Calculations on rhombohedral PbSnSeTe (R3m) with PET-OMAD-S (machine-learned potential) yield a bulk modulus of 45 GPa.
Calculations on hexagonal tantalum diboride with PET-MAD-S 1.6 (machine-learned potential) yield a bulk modulus of 250 GPa. When TaB2 (P6/mmm) is measured, the bulk modulus is 336.3 GPa (AlB2-type hexagonal, powder, equation of state from high-pressure X-ray diffraction).